Computed values

## cubic lithium chromium oxide LiCr₂O₄ in Fd3̄m, No. 227
LDA results
remark: doubtful: the average over energy may be far from the value at the Fermi level itself, and can even change the other way
density of states within about 0.4 eV of the Fermi energy: 0.527 states/eV per atom

## cubic tungsten rhenium oxide WReO₆ in Fm3̄m, No. 225
GGA-PBE results
density of states within about 0.4 eV of the Fermi energy: 0.158 states/eV per atom

## hexagonal pentatantalum trisilicide, biaxial ε_∥ = -2%, (0001) plane
GGA-PBE results
density of states within about 0.4 eV of the Fermi energy: 0.587 states/eV per atom
total energy per atom referenced to zero strain: 19.67 meV/atom
avg. in-plane stress (+ = tension): -9.962 GPa

## orthorhombic C₂NbSi in Ima2, No. 46
SCAN results
density of states within about 0.4 eV of the Fermi energy: 0.374 states/eV per atom

## trigonal gold lead oxide Au₅Pb₂O₆ in P3̄1m, No. 162
GGA-PBEsol results
density of states within about 0.4 eV of the Fermi energy: 0.298 states/eV per atom

## rhombohedral C₄Ge₃HfSi₆ in R3m, No. 160
LDA results
density of states within about 0.4 eV of the Fermi energy: 0.261 states/eV per atom

## trigonal Nb₄S₃Se₅ in P3m1, No. 156, +3% equibiaxial strain in (0001), other strain components zero
PBE+D3(BJ) results
remark: doubtful: the average over energy may be far from the value at the Fermi level itself, and can even change the other way
density of states within about 0.4 eV of the Fermi energy: 0.738 states/eV per atom

## C14 Laves phase Fe₂Ti in P6₃/mmc, No. 194
GGA-PBE results
remark: doubtful
density of states within about 0.4 eV of the Fermi energy: 1.089 states/eV per atom
spin polarization P close to the Fermi level: -7.64 %
highest spin magnetic moment among all atomic sites: 1.660 Bohr magnetons
observed: ordered moment = 1.4 μB (for Fe, the largest, on the 6h site, at 4 K)

## tetragonal B₂Mn₅Si in I4/mcm, No. 140
GGA-PBEsol results
density of states within about 0.4 eV of the Fermi energy: 0.902 states/eV per atom
spin polarization P close to the Fermi level: 18.67 %
highest spin magnetic moment among all atomic sites: 1.365 Bohr magnetons

## monoclinic molybdenum rhenium sulfide Mo₃ReS₈ in Pm, No. 6, biaxial ε_∥ = +1.6%, (001) plane
LDA+SOC results
density of states within about 0.4 eV of the Fermi energy: 0.259 states/eV per atom

## GeSi6C6Sn in R3m, +1% uniaxial strain along [11-20]
GGA-PBE results
density of states within about 0.4 eV of the Fermi energy: 0.122 states/eV per atom
total energy per atom referenced to zero strain: 0.909 meV/atom
uniaxial normal stress (compression negative): 2.387 GPa

## orthorhombic platinum mercury lead silicide Pt₁₀HgPbSi₂ in Pmmm, No. 47
LDA results
density of states within about 0.4 eV of the Fermi energy: 0.431 states/eV per atom

## tetragonal cobalt nickel silicide CoNi₄Si₁₀ in I4/m, No. 87, under 5 GPa pressure
r²SCAN results
density of states within about 0.4 eV of the Fermi energy: 0.178 states/eV per atom

## orthorhombic titanium tantalum carbide TiTaC in Imma, No. 74, biaxial ε_∥ = +2.25%, (001) plane
AM05 results
remark: doubtful: the average over energy may be far from the value at the Fermi level itself, and can even change the other way
density of states within about 0.4 eV of the Fermi energy: 0.600 states/eV per atom

## tetragonal VO (vanadium(II) oxide) in I4̄m2, No. 119
LDA results
density of states within about 0.4 eV of the Fermi energy: 0.852 states/eV per atom

## orthorhombic tungsten molybdenum carbide WMoC in Pnc2, No. 30, uniaxially strained by +3% along [100]
r²SCAN results
density of states within about 0.4 eV of the Fermi energy: 0.500 states/eV per atom
total energy per atom referenced to zero strain: 13.13 meV/atom
uniaxial normal stress (compression negative): 11.36 GPa

## Ba4Bi3 in I-43d
GGA-PBEsol results
remark: doubtful
density of states within about 0.4 eV of the Fermi energy: 0.610 states/eV per atom

## TaNbW2O8 in Pm
GGA-PBE results
density of states within about 0.4 eV of the Fermi energy: 0.392 states/eV per atom

## tetragonal Fe₇Co₄Ni₃ intermetallic in P4/mmm, No. 123, under 16 GPa pressure
GGA-PBE results
density of states within about 0.4 eV of the Fermi energy: 1.052 states/eV per atom
spin polarization P close to the Fermi level: -65.09 %
highest spin magnetic moment among all atomic sites: 2.613 Bohr magnetons

## GeC in Pm, +2% uniaxial strain along [100], other dimensions held
r²SCAN results
density of states within about 0.4 eV of the Fermi energy: 0.210 states/eV per atom
total energy per atom referenced to zero strain: 3.397 meV/atom
uniaxial normal stress (compression negative): 4.460 GPa

## monoclinic tungsten vanadium tin sulfide WVSn₂S₈ in C2/m, No. 12
r²SCAN results
density of states within about 0.4 eV of the Fermi energy: 0.481 states/eV per atom

## TiV2NbO8 in Cmmm, +1.2% biaxial strain in the (100) plane
GGA-PBEsol results
density of states within about 0.4 eV of the Fermi energy: 0.456 states/eV per atom
spin polarization P close to the Fermi level: 89.28 %
highest spin magnetic moment among all atomic sites: 1.051 Bohr magnetons
total energy per atom referenced to zero strain: 4.984 meV/atom
avg. in-plane stress (+ = tension): 6.334 GPa

## trigonal S₅Se₃Sn₄ in P3m1, No. 156, in the W₄S₅Se₃ lattice
optB88-vdW results
density of states within about 0.4 eV of the Fermi energy: 0.512 states/eV per atom

## rhombohedral Nb₃TaCo₁₂ intermetallic in R3̄m, No. 166
GGA-PBE results
density of states within about 0.4 eV of the Fermi energy: 1.009 states/eV per atom

## cubic PbVO3 in Pm-3m, no spin
GGA-PBE results
density of states within about 0.4 eV of the Fermi energy: 0.385 states/eV per atom

## monoclinic tin cadmium oxide Sn₅CdO₆ in Pm, No. 6, in the Sn₅ZnO₆ lattice
rSCAN results
density of states within about 0.4 eV of the Fermi energy: 0.082 states/eV per atom

## tetragonal titanium vanadium oxide TiVO₄ in P4̄2₁m, No. 113, [110] axis strained by +2%, remaining dimensions unchanged
GGA-PBEsol results
density of states within about 0.4 eV of the Fermi energy: 0.387 states/eV per atom
spin polarization P close to the Fermi level: 81.66 %
highest spin magnetic moment among all atomic sites: 0.808 Bohr magnetons
total energy per atom referenced to zero strain: 4.854 meV/atom
uniaxial normal stress (compression negative): 7.340 GPa

## FeGe2 in Fmmm, +4.5% shear strain between [100] and [001]
r²SCAN results
density of states within about 0.4 eV of the Fermi energy: 0.308 states/eV per atom
highest spin magnetic moment among all atomic sites: 1.847 Bohr magnetons
observed: unstrained FeGe2 (I4/mcm): ordered moment = 1 μB (for Fe, 4.2 K, approximate)

## cubic CoSe2 in Pa-3, +2% uniaxial strain along [111]
GGA-PBE results
density of states within about 0.4 eV of the Fermi energy: 0.724 states/eV per atom
total energy per atom referenced to zero strain: 3.024 meV/atom
uniaxial normal stress (compression negative): 2.831 GPa

## trigonal C₆Ta₂Ti₂VZr in P3m1, No. 156
rSCAN results
density of states within about 0.4 eV of the Fermi energy: 0.291 states/eV per atom

## rhombohedral tungsten molybdenum chromium nitride WMoCrN₃ in R32, No. 155
GGA-PBEsol results
density of states within about 0.4 eV of the Fermi energy: 0.617 states/eV per atom
spin polarization P close to the Fermi level: 18.46 %
highest spin magnetic moment among all atomic sites: 1.446 Bohr magnetons

## hexagonal tungsten vanadium rhenium sulfide WV₂ReS₈ in P6̄m2, No. 187
PBE+D3(BJ) results
density of states within about 0.4 eV of the Fermi energy: 0.500 states/eV per atom
spin polarization P close to the Fermi level: -6.09 %
highest spin magnetic moment among all atomic sites: 0.474 Bohr magnetons